GeSi3 (space group R3m, No. 160) by GFN1-xTB (tight binding) (remark: without LO-TO splitting) => highest-frequency Γ mode without LO–TO splitting 438 1/cm; vs experiment: Si0.75Ge0.25 (diamond-type random alloy, Fd-3m): highest zone-centre phonon 502 cm⁻¹ (film, 300 K, Raman scattering)
Ru2CuZn (space group P4mm) by HSE06 (remark: without LO-TO splitting) => highest-frequency Γ mode without LO–TO splitting 292 1/cm
Ag2LaSrAs2 (space group P-3m1, No. 164) by r2SCAN (remark: without LO-TO splitting) => highest-frequency Γ mode without LO–TO splitting 189 1/cm
InMn2AgTe4 (space group I-42m, No. 121) by SevenNet-l3i5 (machine-learned potential) (remark: without LO-TO splitting) => highest-frequency Γ mode without LO–TO splitting 174 1/cm
MoCo (space group Pm-3m, No. 221) by HSE06 (remark: not the ground state; without LO-TO splitting) => highest-frequency Γ mode without LO–TO splitting 258 1/cm
Tl3Ga3SeS2Te3 (space group P1) by r2SCAN+D3(BJ) (remark: without LO-TO splitting) => highest-frequency Γ mode without LO–TO splitting 343 1/cm
GaFeMn2 (space group F-43m, No. 216), -2% equibiaxial strain in (001) by PET-OMat-S (machine-learned potential) (remark: without LO-TO splitting) => highest-frequency Γ mode without LO–TO splitting 274 1/cm
Al3NP2 (space group P3m1), at 20 GPa by PBEsol (remark: without LO-TO splitting) => highest-frequency Γ mode without LO–TO splitting 755 1/cm
K2Rb2SeS (space group Pmn21, No. 31), -0.5% equibiaxial strain in (010) by r2SCAN (remark: without LO-TO splitting) => highest-frequency Γ mode without LO–TO splitting 191 1/cm
PtSrO3 (space group Imma, No. 74), -1% equibiaxial strain in (100) by MACE-MPA-0 (machine-learned potential) (remark: without LO-TO splitting) => highest-frequency Γ mode without LO–TO splitting 534 1/cm
CsLiZnF6 (space group P312), on the lattice of CsLiHgF6 by LDA (remark: without LO-TO splitting) => highest-frequency Γ mode without LO–TO splitting 449 1/cm
Al2Ga2In3P7 (space group I-4m2, No. 119) by PET-OMAD-S (machine-learned potential) (remark: without LO-TO splitting) => highest-frequency Γ mode without LO–TO splitting 436 1/cm
MnNb2 (space group I4/mmm, No. 139) by PET-OMat-S (machine-learned potential) (remark: without LO-TO splitting) => highest-frequency Γ mode without LO–TO splitting 241 1/cm
InCsBr2 (space group R-3m, No. 166), +0.75% equibiaxial strain in (0001) by r2SCAN (remark: without LO-TO splitting) => highest-frequency Γ mode without LO–TO splitting 86 1/cm
CrVB2 (space group Amm2, No. 38), pressure: 2.5 GPa by PBEsol (remark: without LO-TO splitting) => highest-frequency Γ mode without LO–TO splitting 827 1/cm
IrGe2 (space group Fm-3m, No. 225) by PET-OMat-S (machine-learned potential) (remark: without LO-TO splitting) => highest-frequency Γ mode without LO–TO splitting 173 1/cm
NaBO2 (space group Cmc21) by PBEsol (remark: without LO-TO splitting) => highest-frequency Γ mode without LO–TO splitting 1441 1/cm
Cu2La6SiGeSe14 (space group P3, No. 143), -3.6% [1-100] uniaxial strain by PET-MAD-S 1.6 (machine-learned potential) (remark: without LO-TO splitting) => highest-frequency Γ mode without LO–TO splitting 420 1/cm
ScIn3GaN5 (space group R3m) by r2SCAN (remark: without LO-TO splitting) => highest-frequency Γ mode without LO–TO splitting 671 1/cm
MgGaAlSeSTe2 (space group P1), +1.5% biaxial strain in the (010) plane by r2SCAN (remark: without LO-TO splitting) => highest-frequency Γ mode without LO–TO splitting 395 1/cm
CsBr2 (space group C2/m) by r2SCAN (remark: without LO-TO splitting) => highest-frequency Γ mode without LO–TO splitting 217 1/cm
NiRhCaGe2 (space group I-4m2, No. 119), same cell size and shape as CaRhNiSi2 by HSE06 (remark: without LO-TO splitting) => highest-frequency Γ mode without LO–TO splitting 300 1/cm
Al3Ga2RuSc3 (space group P-62m, No. 189) by PBEsol (remark: without LO-TO splitting) => highest-frequency Γ mode without LO–TO splitting 381 1/cm
Ti6O (space group P-31m, No. 162), -2% [11-20] uniaxial strain by PBEsol (remark: without LO-TO splitting) => highest-frequency Γ mode without LO–TO splitting 536 1/cm